DFT (PBEsol) run on barium phosphide (Ba3P2) in No. 164 (remark: doubtful: the gap is so narrow that the bands may be crossed or inverted) finished: calculated minimum direct band gap = 0.246 eV
hybrid DFT (HSE06) run on Pb2AgLiI6 in No. 146, P = 6 GPa finished: calculated minimum direct band gap = 3.361 eV
DFT (r2SCAN) run on AlGaInN3 in No. 156, uniaxial strain ∥ [0001]: +2% finished: calculated minimum direct band gap = 1.023 eV
PBE0 run on In2GaAsP2 in I-4m2 (remark: doubtful: the cell isn't fully relaxed) finished: calculated minimum direct band gap = 1.818 eV
DD-RSH-CAM run on orthorhombic SiS2 in Ibam, -1.5% uniaxial strain along [100] finished: calculated minimum direct band gap = 5.557 eV
DD-RSH-CAM run on CdZn5Se6 in R3m, on the lattice of CdZn5S6 finished: calculated minimum direct band gap = 2.918 eV [experiment: unstrained CdZn5Se6 (alloy, F-43m): band gap = 2.43 eV (295 K, free-exciton photoluminescence)]
SCAN run on AgMgCsTe2 in No. 119 finished: calculated minimum direct band gap = 2.055 eV
DFT (PBEsol) run on HgBaS2 in No. 166 finished: calculated minimum direct band gap = 2.889 eV
hybrid DFT (HSE06) run on Ag2PbBr4 in C2/m, +1.5% biaxial strain in the (010) plane, other dimensions held finished: calculated minimum direct band gap = 3.660 eV
v2-sregTM run on paraelectric barium monoaluminate, uniaxial strain ∥ [0001]: +1.5% finished: calculated minimum direct band gap = 4.026 eV [experiment: unstrained BaAl2O4 (P63): band gap = 5.8 eV (approximate)]
hybrid DFT (HSE06) run on SnPbSTe in No. 12 finished: calculated minimum direct band gap = 0.390 eV
DFT (r2SCAN) run on defect zinc-blende Si3P4, ε_biax = +1.5% in the (110) plane finished: calculated minimum direct band gap = 0.676 eV